* iron cobalt sulfide (Fe3Co3S8) (R-3m): SevenNet-0 (machine-learned potential) formation energy from the elements -0.43 eV atom⁻¹
* zirconium niobium nitride (ZrNb2N3) (P4/mmm): PBEsol volume per atom 10.9 Å^3/atom
* Ti-Nb-Ga compound Ti3Nb3Ga2 (Pmm2): PET-MAD-S 1.6 (machine-learned potential) G_VRH 47.31 GPa, isotropic Young's modulus in the Voigt–Reuss–Hill (VRH) scheme 124.2 GPa
* hafnium aluminum carbide (HfAlC2) (P4/mmm): PBEsol unit-cell edge length a 3.186 Å, unit cell dimension c 4.437 Å, theoretical density 8.463 g/cm^3, mean nearest-neighbour distance 2.219 Å
* TiCrN2 (P4/mmm): PBEsol near-Fermi-level density of states (DOS, window half-width ≈ 0.4 eV) 0.474 states/eV per atom, spin polarization near the Fermi level 17.27 %, maximum local spin moment 2.032 μB
* Cd3Zn2O5 (I4/mmm), on the lattice of Mg3Zn2O5: PBEsol mean nearest-neighbour distance 2.018 Å, average Cd-site bond length (6 nearest neighbors) 2.153 Å
* CaMnAsBi (I4/mmm): HSE03 net magnetization 0.00 μB per atom
* InBP2 (P3m1): PBE volume per atom 18.7 Å^3/atom
* Mn-Fe-Ni compound MnFeNi2 (I-4m2), -1.5% uniaxial strain along [100]: PBEsol (remark: not the ground state; doubtful: the cells may be in different spin or electronic states, so their differences needn't come from the stated change) unit cell dimension c 7.371 Å, theoretical density 8.496 g/cm^3, mean nearest-neighbour distance 2.460 Å, minimum distance from Mn to its nearest neighbors 2.460 Å, distance from Mn to its farthest first-shell neighbor 2.556 Å, ⟨ε⊥⟩ 5.068 %
* ZrHfO4 (P21/c): PBEsol volume per atom 12.6 Å^3/atom
* Ta2NbC3 (P-3m1): PBEsol lowest zone-centre optic mode frequency (negative when imaginary) 110.1 cm-1
* ThCr2Si2-type Ru2BaAs2 (I4/mmm): r2SCAN volume per atom 21.5 Å^3/atom
* MgCl2 (Ibam): PBE+D3(BJ) hole conductivity effective mass (directional harmonic mean) 1.230 m₀
* Hf2ZrWSi4 (Pmm2): PET-MAD-S 1.6 (machine-learned potential) formation energy from the elements -0.35 eV atom⁻¹
* sodium lithium hydride (NaLiH2) (P4/mmm), +2% biaxial strain in the (001) plane, other dimensions held: PBEsol electron effective mass 0.45 m₀
* 2H-silicon: PBEsol (remark: doubtful) mean high-frequency relative permittivity 13.43; vs experiment: Si (Fd-3m): electronic permittivity 11.9 (300 K)
* WSTe (Pm), +2% biaxial strain in the (001) plane, other dimensions held: PBE0@PBE calculated electronic band gap 1.32 eV
* SnSiC2 (P3m1): PBEsol hole conductivity effective mass (directional harmonic mean) 0.439 m₀
* Fe-Ir compound FeIr (R-3m): PET-OMat-S (machine-learned potential) volume per atom 12.8 Å^3/atom
* 1T-hafnium disulphide: HSE06@PBE calculated minimum direct band gap 2.808 eV
* 4H-SnS2 (P63mc), +1.6% biaxial strain in the (0001) plane: PBE+D3(BJ) (remark: without LO-TO splitting) highest Γ-point phonon frequency 338 cm-1; vs experiment: unstrained SnS2 (P-3m1): highest zone-centre phonon 339 cm⁻¹ (single crystal, room-temperature far-infrared reflectivity)
* strontium zirconium titanium oxide (Sr2ZrTiO6) (P4/mmm): PBE volume per atom 13.4 Å^3/atom
* hafnium tungsten nitride (HfWN2) (P3m1): PET-OMat-S (machine-learned potential) formation energy from the elements -0.62 eV atom⁻¹
* W2SeTe3 (P3m1): rev-vdW-DF2 unit-cell edge length a 3.476 Å, unit cell dimension c 13.86 Å, theoretical density 9.503 g/cm^3, mean nearest-neighbour distance 2.677 Å